DFT results

NbMnN (I41md); PET-OMat-S (machine-learned potential) (remark: doubtful: it relaxed to a cell whose proportions differ from the given one's by over 8%); cell volume per atom 13 A^3/atom
Ga3Pt2 (P-3m1, No. 164); PBEsol; cell volume per atom 16 A^3/atom; vs measured: volume = 15.95 Å³/atom (diffraction)
Pt2Mo-type Ni2V; MEAM (force field) (remark: doubtful: it relaxed to a cell whose proportions differ from the given one's by over 8%); cell volume per atom 12 A^3/atom; vs measured: volume = 11.57 Å³/atom (diffraction)
gallium(III) antimonide (GaSb) (I-4m2, No. 119); PBEsol; cell volume per atom 23 A^3/atom
K2NiF4-type AgCs2F4 (I4/mmm, No. 139); PBE; cell volume per atom 22 A^3/atom; vs measured: volume = 21.27 Å³/atom (diffraction)
NiCu3 (Pm-3m, No. 221); AM05; cell volume per atom 11 A^3/atom
RePbBaNaO6 (F-43m, No. 216); WC; cell volume per atom 14 A^3/atom
ordered ScAl1.5Ga0.5 (R-3m, No. 166); PET-OMAD-S (machine-learned potential); cell volume per atom 17 A^3/atom
rock-salt lead(II) selenide; PBEsol; cell volume per atom 28 A^3/atom; vs measured: volume = 28.45 Å³/atom (120 K, diffraction)
Zn3HgCdS5 (R3m, No. 160); Stillinger-Weber (force field); cell volume per atom 22 A^3/atom
NiHfSi2 (Pmn21, No. 31); PET-OMat-S (machine-learned potential); cell volume per atom 14 A^3/atom
InBi2SbS2Te4 (Pm, No. 6); SevenNet-0+D3(BJ) (machine-learned potential); cell volume per atom 29 A^3/atom
CdI2-type tin(IV) selenide; PBE+D3(BJ); cell volume per atom 26 A^3/atom; vs measured: volume = 25.64 Å³/atom (diffraction)
B2 MgLi (Pm-3m, No. 221); PET-OMAD-S (machine-learned potential); cell volume per atom 20 A^3/atom
Pt3Ni2La (Cmmm, No. 65); SevenNet-l3i5 (machine-learned potential); cell volume per atom 17 A^3/atom
platinum (Pt); r2SCAN; cell volume per atom 15 A^3/atom; vs measured: volume = 15.09 Å³/atom (diffraction)